Computed values

When rhombohedral CuLaO₃ (biaxial ε_∥ = -1%, (101̄0) plane) is calculated with HSE06 (remark: doubtful), the calculated lowest direct bandgap is 0.556 eV.

When cubic ordered Ta₀.₅Nb₀.₅Co₃ (Fm3̄m, cubic) is calculated with vdW-DF3-opt2, the volume per atom is 11.7 A^3/atom.

We ran HSE06 on hexagonal PtTiGe (P6₃mc, hexagonal) and found that its density of states within about 0.2 eV of the Fermi energy is 0.266 states/eV per atom, its G_VRH is 61.73 GPa, its Hill Young's modulus E_H is 163.6 GPa, its C11 is 296.9 GPa, its C12 is 172.7 GPa and its C13 is 98.30 GPa.

When TiAl (P-6m2) is calculated with r2SCAN (remark: without LO-TO splitting), the top zone-centre optical mode is 353 cm⁻¹.

We ran MS2 on monoclinic ordered Sc₂P₀.₅As₀.₅Bi (P2/m, monoclinic) (at 1 gigapascals) and found that its density of states within about 0.2 eV of the Fermi energy is 0.250 states/eV per atom.

When skippenite (Bi₂Se₂Te) is calculated with LDA, the calculated electronic band gap is 0.59 eV. As measured, Bi2Se2Te (alloy, R-3m) has a band gap of 0.25 eV (ARPES at 10-80 K).

We ran HSE06 on V3TaN (Pm-3m) (remark: without LO-TO splitting) and found that its top zone-centre optical mode is 646 cm⁻¹.

When cubic ordered Sr₀.₅Ca₀.₅Al₀.₅Ga₀.₅ (F4̄3m, cubic) is calculated with PBEsol, the density ρ is 3.521 g cm⁻³, the average nearest-neighbor distance is 3.251 Å, the lattice constant a is 7.509 Å and the average distance from the Al site to its 8 nearest neighbors is 3.251 Å.

When La2YTl3S3TeSe2 (P1) is calculated with r2SCAN (remark: doubtful), the average electron effective mass is 0.82 mₑ.

When MoGaSb (I4mm) is calculated with r2SCAN+D3(BJ)+SOC, the volume per atom is 16.9 A^3/atom.

We ran HSE06 on Sc3AlN4 (I4/mmm) and found that its lattice constant a is 4.429 Å, its unit-cell edge length c is 8.724 Å, its density ρ is 4.229 g cm⁻³, its average nearest-neighbor distance is 2.149 Å, its minimum distance from Sc to its nearest neighbors is 2.181 Å and its distance from Sc to its farthest first-shell neighbor is 2.277 Å.

When c-boron nitride ([111] axis strained uniaxially by +3.6%) is calculated with SCAN, the volume per atom is 6.0 A^3/atom. Measurements on unstrained BN (F-43m) find a volume of 5.91 Å³/atom (diffraction).